DFT results

With r²SCAN, we obtain for Rb2TeSeS4 [P1] (uniaxially strained by +1.2% along [001]) a volume per atom of 32 Å^3/atom. Calculations on Cd2HgTe3 [I4/mmm] with DFT-LDA yield a volume per atom of 26 Å^3/atom. Calculations on CsNa2BiSe4 [I-42m] with SCAN+rVV10 yield a volume per atom of 34 Å^3/atom. Calculations on Be2ZnCd2SSe4 [Cm] (ordered, space group P1, 50% unlike pairs) with r²SCAN yield a volume per atom of 22 Å^3/atom. Calculations on Hf2TiS5Se [P3m1] with rev-vdW-DF2 yield a volume per atom of 21 Å^3/atom. In experiments on Cu2NiSn (Fm-3m), the volume is 13.26 Å³/atom (diffraction). With WC, we obtain for Cu2NiSn [P4/mmm] a volume per atom of 13 Å^3/atom. With GGA-PBEsol, we obtain for DyCoAl2 [Cmcm] a volume per atom of 17 Å^3/atom. As measured, YAuSi (P63mc) has a volume of 20.03 Å³/atom (diffraction). With GGA-PBEsol, we obtain for YAuSi [P63/mmc] a volume per atom of 20 Å^3/atom.